Simulation summary

TPSSh predicts that Al3AsPSb (Cm) ([010], [001] shear strain component = +4.5%) has a theoretical direct band gap of 1.422 eV.
PET-MAD-S 1.6 (machine-learned potential) gives GeSi3TaW (P4mm) (under biaxial strain of -1.6% in the (100) plane) a lowest Γ-point phonon frequency excluding acoustic modes (imaginary reported as negative) of 132.2 1/cm.
HSE06 hybrid DFT gives NaCuS (F-43m) a theoretical band gap of 1.58 eV.
LDA (VWN) gives indium(III) nitride (InN) (-2.4% strain along the [11-20] axis, no transverse cell relaxation) a theoretical band gap of 0.00 eV. When unstrained InN (P63mc) is measured, the band gap is 0.7 eV (photoluminescence).
r2SCAN meta-GGA gives Mn3InC (Pm-3m) a density of electronic states g(E) within roughly 0.4 eV on either side of the Fermi level of 0.478 states/eV per atom, a spin polarization near the Fermi level of -40.37 % and a largest local spin magnetic moment μ_spin of 3.240 μ_B.
r2SCAN meta-GGA predicts that HfSiC2 (R3m) (remark: doubtful) has a harmonic mean of the directional hole effective masses of 1.095 m₀.
DFT (PBEsol) predicts that AlInO6SnSr (R3) (+2% equibiaxial strain in (11-20), other strain components zero) has a strain energy of 7.962 meV atom⁻¹ and a half-trace of the in-plane stress tensor (compression negative) of 4.230 GPa.
HSE06 hybrid DFT gives HfO6Sn2 (P-31m) (+2.4% strain along the [0001] axis, no transverse cell relaxation) a lowest Γ-point phonon frequency excluding acoustic modes (imaginary reported as negative) of 111.0 1/cm.
DFT (PBEsol) gives NaScTe2 (P-3m1) a conduction-band effective mass of 0.69 m₀.
HSE06 hybrid DFT predicts that InN3Sc2 (I-4m2) has a theoretical band gap of 3.02 eV.
HSEsol predicts that AuPbPr (P63mc) has a theoretical band gap of 0.00 eV.
DFT (PBEsol) predicts that In3AlN2Sb2 (Pmm2) (remark: without LO-TO splitting) has a highest optical phonon frequency at Γ of 577 1/cm.
SCAN gives bismuth orthoniobate (BiNbO4) (C2/c) a conduction-band effective mass of 1.14 m₀.
DFT (PBEsol) predicts that BaGe2PdRh (I-4m2) has an elastic stiffness constant C33 of 54.98 GPa, an elastic stiffness constant C44 of 42.48 GPa, an intraband plasma frequency ω_p (isotropic average) of 3.777 eV, an ω_p (basal plane) of 3.775 eV, an intraband plasma energy for polarisation parallel to the c axis of 3.780 eV and a direction-averaged resistivity scaling figure of merit (ρ_0λ) of 15.61 10⁻¹⁶ Ω m².
r2SCAN meta-GGA predicts that GeI2Sr4Te (P2/m) (ε_[100] = -1.5%, uniaxial) has a theoretical direct band gap of 0.410 eV.
r2SCAN meta-GGA gives As2MgO6 (C2/m) a harmonic mean of the directional hole effective masses of 2.853 m₀.
r2SCAN meta-GGA predicts that AuCaHg3 (I4mm) has a lowest Γ-point phonon frequency excluding acoustic modes (imaginary reported as negative) of 24.65 1/cm.
r2SCAN meta-GGA predicts that ordered Ir3Si0.5Ge0.5 (I-42m) has a density of electronic states g(E) within roughly 0.4 eV on either side of the Fermi level of 0.556 states/eV per atom, a frequency of the highest optical mode at Γ in the computed cell of 417.4 1/cm and an enthalpy of mixing ΔH_mix from the I4/mcm end members Ir3Si and Ir3Ge of 2.836 meV atom⁻¹.
PET-OMat-S (machine-learned potential) gives NbSi4W (P4/nmm) a formation enthalpy of -0.38 eV atom⁻¹.
HSE06 hybrid DFT gives Co2PtPd (P4/mmm) (remark: doubtful: the cell isn't fully relaxed) a density of electronic states g(E) within roughly 0.2 eV on either side of the Fermi level of 0.341 states/eV per atom, a spin polarization near the Fermi level of -41.02 % and a largest local spin magnetic moment μ_spin of 2.494 μ_B.
r²SCAN+rVV10 predicts that MoNi5 (Cmmm) has a formation enthalpy of 0.01 eV atom⁻¹.
DFT (PBEsol) gives cesium tetrabromopalladate (Cs2PdBr4) (I4/mmm) (using the Rb2PdBr4 cell parameters) (remark: without LO-TO splitting) a highest optical phonon frequency at Γ of 256 1/cm.
CHGNet 0.3.0 (machine-learned potential) predicts that AlCo4GeIn2 (Pmmm) (under biaxial strain of +1.5% in the (001) plane) has a volume of 13.8 Å³/atom.
HSE06 hybrid DFT predicts that AuC2Sc (Amm2) has a formation enthalpy of 0.37 eV atom⁻¹.
HSE06 hybrid DFT gives W (Pm-3n) (-0.75% biaxial strain in the (001) plane) a density of electronic states g(E) within roughly 0.2 eV on either side of the Fermi level of 0.263 states/eV per atom, a strain energy of 4.187 meV atom⁻¹ and a half-trace of the in-plane stress tensor (compression negative) of -5.650 GPa.
PET-MAD-S 1.6 (machine-learned potential) predicts that Cs2InSb (Amm2) (remark: without LO-TO splitting) has a highest optical phonon frequency at Γ of 136 1/cm.
MACE-MPA-0 (machine-learned potential) predicts that Sb2S5 (C2/c) (remark: without LO-TO splitting) has a highest optical phonon frequency at Γ of 314 1/cm.
DFT-LDA predicts that ordered Na0.25Li0.75Br (Pm-3m) has an isotropic aggregate V_P of 3.914 km s⁻¹, a transverse elastic wave velocity in the polycrystal of 2.268 km s⁻¹ and a Debye temperature from elastic constants of 274.6 K.
DFT (PBEsol) predicts that Lu2MgO6Sn (R-3) has a Voigt–Reuss–Hill shear modulus of 65.71 GPa, a VRH Young's modulus of 166.5 GPa, an elastic stiffness constant C11 of 248.0 GPa, an elastic stiffness constant C12 of 107.4 GPa and an elastic stiffness constant C13 of 58.34 GPa.
HSE06 hybrid DFT gives Ge3Pd4Pt2 (Amm2) a density of electronic states g(E) within roughly 0.4 eV on either side of the Fermi level of 0.171 states/eV per atom.
optB88-vdW predicts that V4WZr (F-43m) (using the TiV4W cell parameters) has a density of electronic states g(E) within roughly 0.2 eV on either side of the Fermi level of 1.353 states/eV per atom.
r2SCAN meta-GGA gives Ti3Pt (Pm-3n) (+4.5% shear strain between [001] and [110]) a lowest Γ-point phonon frequency excluding acoustic modes (imaginary reported as negative) of 112.6 1/cm.